Simulation summary

AlB2-type magnesium diboride (P6/mmm) by DFT (r2SCAN) -> resistivity from phonons at 300 K (in the basal plane) 6.639 μΩ cm, resistivity from phonons at 300 K (along c) 6.168 μΩ cm, electron-phonon coupling constant λ 0.684, electrons' mean free path at 300 K 18.52 nm; vs measured: resistivity 8 μΩ cm (AlB2 type, 273 K), resistivity 9.6 μΩ cm (polycrystal, 300 K), electron–phonon coupling constant 0.89 (polycrystal, 87.7% dense, by McMillan's formula, McMillan formula with Tc = 39 K)
hexagonal La2O2S (P-3m1) by DFT (PBEsol) -> formation energy -3.25 eV/atom; vs measured: formation enthalpy -1724 kJ/mol, or -3.573 eV/atom (powder, average of compiled experimental values)